Computed values

## WRuCu2 (I-4m2)
r2SCAN results
calculated density: 13.09 g/cm³
mean nearest-neighbour distance: 2.642 Å
lattice constant a: 3.736 Å
c-axis lattice parameter: 7.487 Å
mean distance between the copper site and the 12 closest atoms: 2.644 Å

## orthorhombic W6MoRh (Cmmm)
r2SCAN results
calculated density: 17.29 g/cm³
mean nearest-neighbour distance: 2.714 Å
lattice constant a: 6.290 Å
lattice constant b: 8.922 Å
c-axis lattice parameter: 4.457 Å
first-shell ⟨d⟩ at the W site: 2.813 Å

## hexagonal BaPd2Cu3 (P6/mmm)
r2SCAN results
calculated density: 8.473 g/cm³
mean nearest-neighbour distance: 2.693 Å
lattice constant a: 5.417 Å
c-axis lattice parameter: 4.171 Å
mean distance between the palladium site and the 6 closest atoms: 2.607 Å

## pyrochlore Cd2Sb2O7
r2SCAN results
calculated density: 7.058 g/cm³
mean nearest-neighbour distance: 2.040 Å
lattice constant a: 10.30 Å
mean distance between the antimony site and the 6 closest atoms: 1.969 Å
experimental value: a = 10.257 Å (powder, X-ray diffraction)